Simulation summary

With LDA, we obtain for tetragonal GeSb2Te4 (GST124) (No. 119) a volume of 30.8 Å³/atom.
Calculations on SrCeO3 (P3m1) (-4.5% biaxial strain in the (0001) plane) with SevenNet-0 (machine-learned potential) yield a volume of 15.0 Å³/atom.
With SevenNet-l3i5 (machine-learned potential), we obtain for tetragonal PdPt2Si3 (No. 99) a volume of 14.8 Å³/atom.
Calculations on orthorhombic Tm2V5Rh3 (No. 72) with GGA-PBE yield a volume of 17.6 Å³/atom.
With PET-OMat-S (machine-learned potential), we obtain for hexagonal EuCo3Ag2 (No. 191) a volume of 17.0 Å³/atom.
Calculations on 1T-iridium ditelluride (+1.5% [11-20] uniaxial strain) with PBE+D3(BJ) yield a volume of 23.8 Å³/atom. In the lab, unstrained IrTe2 (C2) shows a volume of 23.77 Å³/atom (100 K, diffraction).
With GGA-PBEsol, we obtain for tetragonal ordered Nb0.5Ta0.5C (No. 123) a volume of 11.0 Å³/atom.
With PBE+D3, we obtain for CdHgSe2 (P3m1) a volume of 29.3 Å³/atom.
With MACE-MPA-0 (machine-learned potential), we obtain for cubic IrCoAl2 (No. 225) (+1% [111] uniaxial strain) a volume of 12.9 Å³/atom.
Calculations on monoclinic PdNi3Si4 (No. 6) with r²SCAN yield a volume of 12.6 Å³/atom.
With MACE-MPA-0 (machine-learned potential), we obtain for tetragonal RuCoSi4 (No. 123) (external pressure of 16 GPa) a volume of 12.9 Å³/atom.
Calculations on vacancy-ordered double perovskite cesium hexaiodostannate with r²SCAN+SOC yield a volume of 46.2 Å³/atom. Experimentally, Cs2SnI6 (Fm-3m) has a volume of 43.67 Å³/atom (293 K, diffraction).
With GGA-PBE, we obtain for orthorhombic Rb4AgInH8 (No. 65) a volume of 23.9 Å³/atom.
With r²SCAN, we obtain for Zr10AlIn6Sn (P-31m) a volume of 22.2 Å³/atom.
With LAK, we obtain for monoclinic Pb2MoO5 (dilead molybdate) (No. 12) a volume of 17.9 Å³/atom. Experimentally, it has a volume of 16.98 Å³/atom (diffraction).
With rev-vdW-DF2, we obtain for orthorhombic ordered ZnS0.25Se0.75 (No. 25) (external pressure of 6 GPa) a volume of 18.3 Å³/atom.
Calculations on tetragonal SnZr2NbO8 (No. 115) with GGA-PBE yield a volume of 11.8 Å³/atom.
With PET-MAD-S 1.6 (machine-learned potential), we obtain for trigonal ordered Si0.5Ge0.5 (No. 156) (external pressure of 3 GPa) a volume of 20.7 Å³/atom.
With LDA, we obtain for α-cristobalite silica (No. 92) a volume of 12.6 Å³/atom. In the lab, it shows a volume of 14.36 Å³/atom (301 K, diffraction).
With PET-OMAD-S (machine-learned potential), we obtain for M'-yttrium tantalate (No. 13) a volume of 12.1 Å³/atom. Experimentally, YTaO4 (P2/c) has a volume of 12.22 Å³/atom (diffraction).
With PBE+D3, we obtain for rhombohedral ordered InP0.4As0.6 (No. 160) a volume of 28.0 Å³/atom.
Calculations on rhombohedral ScAuH2F2 (No. 160) (external pressure of 1.5 GPa) with PBE+D3(BJ) yield a volume of 13.0 Å³/atom.
Calculations on LaBiSc2O6 (P3m1) (at 2.5 GPa) with CHGNet 0.3.0 (machine-learned potential) yield a volume of 13.6 Å³/atom.
Calculations on orthorhombic AgCu2Br3 (No. 63) with GGA-PBEsol yield a volume of 24.9 Å³/atom.